AgTaO$_3$ (space group C2/m), +1.6% (010) biaxial strain | PET-OMAD-S (machine-learned potential) | volume: 14.6 Å³ per atom; vs experimental value: unstrained AgTaO3 (R3c): volume 12.10 Å³/atom (diffraction)